DFT results

formula & symmetry & case & method & remark & result & expt. \\
\hline
Na2Li2NpO5 & Cm & (010) surface, 4.5 Å film & PBEsol+U & - & largest spin moment on one atom 0.984 μB & - \\
Fe3 Te8 & R-3, #148 & - & HSE & - & largest spin moment on one atom 2.118 μB & - \\
NaNiSO4F & C2/c & - & r²SCAN & not the ground state & largest spin moment on one atom 1.731 μB & - \\
beta-Si3N4 & P63/m & Nb substituting for Si, 4.17% Nb & HSE & doubtful: differences from other cells or methods may come from unequal k-meshes, smearings or other settings & largest spin moment on one atom 0.469 μB & - \\
MnCr2TeO8 & Cmmm & (010) surface, 9.6 Å film & HSE & not the ground state & largest spin moment on one atom 2.949 μB & - \\
KHoS2 & R-3m & (11-20) surface, 4.0 Å film & GGA-PBEsol & not the ground state & largest spin moment on one atom 3.811 μB & - \\
Mo2 S3 Se5 V2 & P3m1, #156 & - & HSE12 & - & largest spin moment on one atom 1.338 μB & - \\
beta-Lu$_2$Si$_2$O$_7$ & - & $\mathrm{Re_{Si}}$ defect, 1 of 6 replaced & r²SCAN & doubtful: two programs disagree under PBEsol & largest spin moment on one atom 0.510 μB & - \\
Bi1 Co2 O6 & P-31m, #162 & (11-20)-oriented surface, 4.9 Å thin film & HSE & - & largest spin moment on one atom 1.030 μB & - \\
S8 V5 & C2/m, #12 & - & vdW-DF2 & doubtful: the moment doesn't fit the electron count, so bands are partly filled on this k-mesh & largest spin moment on one atom 1.595 μB & ordered moment = 1.5 μB (for V, neutron diffraction) \\
Fe1 Ni2 O6 Rh1 & R3, #146 & - & AK13 & - & largest spin moment on one atom 3.998 μB & - \\
Cr2 Mn1 Se4 & P-1, #2 & - & r²SCAN & - & largest spin moment on one atom 4.174 μB & - \\
O3 Ti1 V1 & P2$_1$/m, #11 & (010)-oriented surface, 10.1 Å thin film & r²SCAN & doubtful & largest spin moment on one atom 1.897 μB; density of states within about 0.2 eV of the Fermi level 0.196 states/eV per atom; spin polarisation near the Fermi level 86.10 % & - \\
orthorhombic GdMnO$_3$ & - & (100)-oriented surface, 11.1 Å thin film & HSE12 & not the ground state & largest spin moment on one atom 6.953 μB & - \\
Bi2 F8 Ni1 & - & sheet & BEEF-vdW & - & largest spin moment on one atom 1.698 μB & - \\
NpI3 & Cmcm & sheet, 1 layer & HISS & - & largest spin moment on one atom 3.886 μB & - \\